DFT results

[SevenNet-0 (machine-learned potential)] NbCuCo2 (space group P4/mmm) (remark: doubtful: it relaxed to a cell whose proportions differ from the given one's by over 8%): K0 = 190 GPa
[MACE-MPA-0 (machine-learned potential)] intermetallic Ti₄FeIr₂Cu (space group R-3m, #166): K0 = 177 GPa
[PET-OMat-S (machine-learned potential)] intermetallic NiAl (space group Pm-3m, #221), at the lattice parameters of PdAl: K0 = 61 GPa; vs measured: unstrained NiAl (Pm-3m): bulk modulus = 166 GPa
[MACE-MPA-0 (machine-learned potential)] KFe2S6 (space group Fd-3m) (remark: not the ground state): K0 = 49 GPa
[SevenNet-l3i5 (machine-learned potential)] tungsten zirconium silicide (W₂ZrSi₂) (space group I4/mmm, #139): K0 = 169 GPa
[MACE-MPA-0 (machine-learned potential)] hafnium zirconium palladium phosphide (HfZrPdP) (space group P2₁/m, #11): K0 = 152 GPa
[PBE+D3(BJ)] zirconium tin telluride (ZrSnTe₄) (space group P-3m1, #164): K0 = 33 GPa
[DFT (LDA)] intermetallic ZrTiCo₂Bi₂ (space group P-4m2, #115): K0 = 144 GPa
[DFT-PBE] ZnCd3Se2Te2 (space group P3m1): K0 = 40 GPa
[PET-OMat-S (machine-learned potential)] HgCdSeTe (space group I-4m2, #119): K0 = 38 GPa
[GFN1-xTB (tight binding)] ZrWSSe₃ (space group P3m1, #156): K0 = 51 GPa
[DFT-PBE] Si₇C (space group P-43m, #215): K0 = 104 GPa
[MACE-MPA-0 (machine-learned potential)] yttrium aluminum oxide (YAlO₃) (space group Cc, #9): K0 = 70 GPa; vs measured: YAlO3 (Pnma): bulk modulus = 192 GPa (isothermal equation of state from diffraction to 8.8 GPa)
[SevenNet-l3i5 (machine-learned potential)] ZnIn2HfO6 (space group R-3): K0 = 131 GPa
[DFT (LDA)] lanthanum selenide (LaSe) (space group Fm-3m, #225), at the lattice parameters of LaS: K0 = 131 GPa; vs measured: unstrained LaSe (Fm-3m): bulk modulus = 74 GPa
[DFT-r2SCAN] In₂PAs (space group P-4m2, #115): K0 = 63 GPa
[DFT-PBE] lutetium indium nitride (LuInN₂) (space group P4/mmm, #123): K0 = 166 GPa
[SevenNet-l3i5 (machine-learned potential)] InGaAl2O6 (space group R3): K0 = 196 GPa
[PET-MAD-S 1.6 (machine-learned potential)] tantalum niobium vanadium nitride (TaNbVN₃) (space group P-6m2, #187), ordered, space group P-6m2, 14% unlike pairs: K0 = 289 GPa
[DFT-PBE] fcc CrH₂ (remark: not the ground state): K0 = 168 GPa
[GFN1-xTB (tight binding)] Ga₅P₄As (space group Imm2, #44): K0 = 67 GPa
[MACE-MPA-0 (machine-learned potential)] AsPO5 (space group Cc): K0 = 31 GPa
[DFT-PBEsol] intermetallic LaPd₂Al₃ (space group P6/mmm, #191): K0 = 115 GPa
[DFT-PBE] chromium titanium nitride (CrTiN₂) (space group P4/mmm, #123): K0 = 261 GPa
[SevenNet-0 (machine-learned potential)] α′-Ag₃In: K0 = 79 GPa
[DFT-PBEsol] intermetallic IrNi (space group P4/mmm, #123), at the lattice parameters of CoNi: K0 = 669 GPa
[DFT-PBE] tantalum niobium carbide (Ta₇NbC₈) (space group C2/m, #12): K0 = 322 GPa
[RPBE] L12 LiAu₃, at the lattice parameters of NiAu₃: K0 = 109 GPa
[MACE-MPA-0 (machine-learned potential)] Be₃MgS₂Te₂ (space group R3m, #160): K0 = 58 GPa
[DFT-PBE] tetragonal GeO₂: K0 = 202 GPa; vs measured: bulk modulus = 258.85 GPa (rutile, 293 K, adiabatic, Hill average of single-crystal constants, ultrasonic pulse)
[DFT-PBEsol] chromium nitride (CrN) (space group I4/mmm, #139): K0 = 270 GPa; vs measured: CrN (Pnma): bulk modulus = 262 GPa (powder, 295 K, synchrotron XRD in a diamond-anvil cell)
[PET-OMat-S (machine-learned potential)] PdPtGeSi (space group Pmn2₁, #31): K0 = 142 GPa